DFT results

We ran SevenNet-l3i5 (machine-learned potential) on hafnium manganese antimonide (Hf5MnSb2) (space group I4/mcm, tetragonal) and found that its volume is 20.9 Å^3/atom.
We ran SevenNet-0+D3(BJ) (machine-learned potential) on ordered Zn0.2Cd0.8S0.8Se0.2 (space group P1, triclinic) and found that its volume is 24.6 Å^3/atom.
We ran DFT-PBEsol on scandium selenide (ScSe) (space group P-6m2, hexagonal) and found that its volume is 19.9 Å^3/atom. Experimentally, ScSe (Fm-3m) has a volume of 20.09 Å³/atom (diffraction).
We ran SevenNet-l3i5 (machine-learned potential) on beta-PtO2 (space group Pnnm, orthorhombic) and found that its volume is 11.2 Å^3/atom.
When Lu8O8H3F5 (space group R3m, rhombohedral) is calculated with DFT-r2SCAN, the volume is 12.2 Å^3/atom.
We ran HSE06+D3 on vanadium selenide (VSe2) (space group P-6m2, hexagonal) and found that its volume is 20.4 Å^3/atom.
We ran PET-OMAD-S (machine-learned potential) on Pd6Te5S (space group R32) and found that its volume is 20.3 Å^3/atom.
When strontium ruthenium germanide (SrRu2Ge2) (space group I4/mmm, tetragonal) is calculated with SOGGA, the volume is 18.5 Å^3/atom.
We ran HSE06+D3(BJ) on SiTe2 (space group C2/c, monoclinic) and found that its volume is 31.0 Å^3/atom.
We ran MACE-MPA-0 (machine-learned potential) on barium bismuth oxide (BaBiO3) (space group P-1, triclinic) and found that its volume is 17.2 Å^3/atom. When BaBiO3 (C2/m) is measured, the volume is 16.35 Å³/atom (diffraction).
When intermetallic Ba5Sr4 (space group I4/mmm, tetragonal) is calculated with PET-MAD-S 1.6 (machine-learned potential), the volume is 59.4 Å^3/atom.
When intermetallic MgLa2Cu2 (space group P4/mbm, tetragonal) is calculated with SevenNet-0 (machine-learned potential), the volume is 24.5 Å^3/atom. When it is measured, the volume is 24.86 Å³/atom (diffraction).